DFT results

According to PET-OMAD-S (machine-learned potential), ordered GaP0.8As0.2 (space group Imm2) has a volume of 20.6 Å³/atom.

According to MACE-MPA-0 (machine-learned potential), LuAuO2 (space group R-3m) has a volume of 15.8 Å³/atom.

According to PET-OMat-S (machine-learned potential), Ca3Li2Zn2P4 (space group P-3m1) has a volume of 19.3 Å³/atom.

According to r2SCAN, BaMgBiF (space group P4/nmm) has a volume of 26.8 Å³/atom.

According to r2SCAN, In3GaP2Sb2 (space group C2) (+2% biaxial strain in the (100) plane) has a volume of 29.0 Å³/atom.

At the BLYP level, SnGeSi2O8 (space group P2/m) shows a volume of 9.8 Å³/atom.

According to MN15, Mg2AuGaSe4 (space group I-42m) (at 4 GPa) has a volume of 23.8 Å³/atom.

At the SevenNet-l3i5 (machine-learned potential) level, BeZn3Te4 (space group P-43m) (+0.75% biaxial strain in the (111) plane) shows a volume of 28.3 Å³/atom.

According to PBEsol, W2NiAl3 (space group R-3m) has a volume of 13.5 Å³/atom.

According to r2SCAN, MgY3C (space group Pm-3m) has a volume of 24.9 Å³/atom.

At the r2SCAN level, CsRb3K2As2 (space group P3m1) (at 1 GPa) shows a volume of 39.0 Å³/atom.

At the PBEsol level, ordered Sr0.5Ca0.5O (space group R-3m) (-1.5% biaxial strain in the (11-20) plane) shows a volume of 14.9 Å³/atom.

At the MS1 level, Al2GaB2P5 (space group Cm) shows a volume of 16.6 Å³/atom.

According to r2SCAN, Cd3ZnS3Te (space group Pm) (-1% biaxial strain in the (010) plane) has a volume of 25.8 Å³/atom.

At the PET-OMat-S (machine-learned potential) level, SnSi2 (space group I-4m2) (+2% biaxial strain in the (001) plane) shows a volume of 25.7 Å³/atom.

According to PET-OMat-S (machine-learned potential), Ca2YN2 (space group C2/m) has a volume of 20.2 Å³/atom.

At the PBEsol level, Al6P5As (space group P-4m2) (-1.6% uniaxial strain along [001]) shows a volume of 20.8 Å³/atom.

At the SG4 level, In2GaAsSb2 (space group P3m1) (+0.75% biaxial strain in the (0001) plane) shows a volume of 30.6 Å³/atom.

At the MACE-MPA-0+D3(BJ) (machine-learned potential) level, RbNbS2 (space group P-6m2) shows a volume of 21.0 Å³/atom.

At the revTPSS level, β-MoB (space group Cmcm) (+2.4% biaxial strain in the (100) plane) shows a volume of 10.6 Å³/atom. When unstrained MoB (I41/amd) is measured, the volume is 10.23 Å³/atom (diffraction).

According to r2SCAN+rVV10, Sr3Ca3CoCu2Al3 (space group Cm) (at 1 GPa) has a volume of 29.3 Å³/atom.

According to PET-OMAD-S (machine-learned potential), SrLaAg2Ga2 (space group P-3m1) (-1.2% uniaxial strain along [11-20]) (remark: doubtful: it relaxed to a cell whose proportions differ from the given one's by over 8%) has a volume of 24.1 Å³/atom.

At the r2SCAN level, ZrWSn2Se4S4 (space group P-1) shows a volume of 25.1 Å³/atom.

According to PET-OMAD-S (machine-learned potential), InBiS2 (space group R3m) has a volume of 25.4 Å³/atom.

According to PET-OMat-S (machine-learned potential), zinc-blende HgTe has a volume of 37.1 Å³/atom. When it is measured, the volume is 34.01 Å³/atom (diffraction).

At the SG4 level, La2Ag3In (space group Cm) shows a volume of 24.1 Å³/atom.

According to r2SCAN, AgCr4NiS8 (space group F-43m) (remark: doubtful) has a volume of 17.8 Å³/atom.

At the AM05 level, zinc-blende SrO (space group F-43m) shows a volume of 21.4 Å³/atom. In the lab, SrO (Fm-3m) shows a volume of 17.01 Å³/atom (diffraction).

According to PBEsol, NaPtPS4 (space group I4/mcm) (at 1.5 GPa) has a volume of 21.6 Å³/atom.

According to PBE0+SOC, Zn2HfTiO6 (space group R3) has a volume of 10.8 Å³/atom.

According to r2SCAN+rVV10, SrPbO2 (space group Pmc2_1) has a volume of 17.4 Å³/atom.

According to PBEsol, BaS2 (space group I4/mcm) (+1.5% biaxial strain in the (001) plane) has a volume of 27.1 Å³/atom. When unstrained BaS2 (C2/c) is measured, the volume is 29.04 Å³/atom (diffraction).